Calculated properties

Q: What does DFT (r2SCAN) give for GaNi2Dy (Pmma) (remark: 4f moments left out)?
A: The total magnetic moment per atom is 0.00 μB/atom.

Task: estimate the DFT-PBEsol result for CrB-type AlHf.
Answer: total magnetic moment per atom 0.00 μB/atom

Q: What does DFT (r2SCAN) give for Ni5YGe3 (Pnma)?
A: The total magnetic moment per atom is 0.00 μB/atom.

Task: estimate the r2SCAN+rVV10 result for PtTe2 (P-3m1).
Answer: total magnetic moment per atom 0.00 μB/atom

Task: estimate the hybrid DFT (HSE06) result for Y4O4S3 (Amm2).
Answer: total magnetic moment per atom 0.00 μB/atom

Q: What does r2SCANh give for Mo3BaO10 (P21/c)?
A: The total magnetic moment per atom is 0.00 μB/atom.

Q: What does DFT (r2SCAN) give for MoScB4 (P6/mmm)?
A: The total magnetic moment per atom is 0.00 μB/atom.

Q: What does DFT (r2SCAN) give for AlTcNb (Amm2) (remark: the magnetic order is undecided)?
A: The total magnetic moment per atom is 0.03 μB/atom.

Q: What does r2SCAN+rVV10 give for BaGe2P2 (P42mc)?
A: The total magnetic moment per atom is 0.00 μB/atom.

Q: What does DFT (r2SCAN) give for Al2FeMn (P4/mmm)?
A: The total magnetic moment per atom is 0.00 μB/atom.
Measurements on Al2FeMn (alloy, Pm-3m) find a saturation moment per atom of 0.44 μB (2 K, SQUID).

Task: estimate the r2SCAN+U result for HfTiO4 (P2/c).
Answer: total magnetic moment per atom 0.00 μB/atom

Q: What does DFT (r2SCAN) give for Sn2GdLi (Cmcm)?
A: The total magnetic moment per atom is 0.00 μB/atom.

Task: estimate the r2SCAN+U result for W2Y2O7 (C2/m) (remark: the magnetic order is undecided).
Answer: total magnetic moment per atom 0.00 μB/atom

Q: What does r2SCAN+rVV10 give for FeSi4P4 (P1)?
A: The total magnetic moment per atom is 0.00 μB/atom.

Task: estimate the DFT (r2SCAN) result for Cu2GeTe2Se (Cc).
Answer: total magnetic moment per atom 0.00 μB/atom

Task: estimate the hybrid DFT (HSE06) result for Sr6YGaB6O18 (R-3).
Answer: total magnetic moment per atom 0.00 μB/atom

Task: estimate the optB86b-vdW result for Ta8Ir (I4/mmm).
Answer: total magnetic moment per atom 0.00 μB/atom

Q: What does r2SCAN+rVV10 give for ZnCu2GeTe3Se (Cm)?
A: The total magnetic moment per atom is 0.00 μB/atom.

Q: What does r2SCAN+U give for brownmillerite AlFeCa2O5?
A: The total magnetic moment per atom is 0.00 μB/atom.

Task: estimate the DFT (r2SCAN) result for Ga2Co15Pr2 (R-3m) (remark: 4f moments left out).
Answer: total magnetic moment per atom 1.26 μB/atom

Q: What does HSEsol give for Ti3Sr2O8 (Cmm2)?
A: The total magnetic moment per atom is 0.00 μB/atom.

Q: What does r2SCAN+rVV10 give for PtTl2Cl6 (Fm-3m)?
A: The total magnetic moment per atom is 0.00 μB/atom.

Q: What does r2SCAN+D4 give for Bi4Te5S (Cm)?
A: The total magnetic moment per atom is 0.00 μB/atom.

Q: What does DFT (r2SCAN) give for Al2Ag5Mg (Fmm2)?
A: The total magnetic moment per atom is 0.00 μB/atom.

Q: What does r2SCAN+U give for CoCu2TeO6 (I212121)?
A: The total magnetic moment per atom is 0.00 μB/atom.

Q: What does DFT (r2SCAN) give for HgCu2SiTe2Se2 (Fmm2)?
A: The total magnetic moment per atom is 0.00 μB/atom.

Task: estimate the DFT (r2SCAN) result for CuTbAsH (P4/nmm) (remark: 4f moments left out).
Answer: total magnetic moment per atom 0.00 μB/atom

Task: estimate the r2SCAN+rVV10 result for CsSbO3 (R-3).
Answer: total magnetic moment per atom 0.00 μB/atom

Q: What does hybrid DFT (HSE06) give for NbTaO5 (Pnma)?
A: The total magnetic moment per atom is 0.00 μB/atom.

Task: estimate the r2SCAN+rVV10 result for La2SnO5 (C2/c).
Answer: total magnetic moment per atom 0.00 μB/atom

Q: What does DFT (r2SCAN) give for Au4CaGe2 (Cmmm)?
A: The total magnetic moment per atom is 0.00 μB/atom.

Task: estimate the vdW-DF-cx result for SbAs3Se6 (P-1).
Answer: total magnetic moment per atom 0.00 μB/atom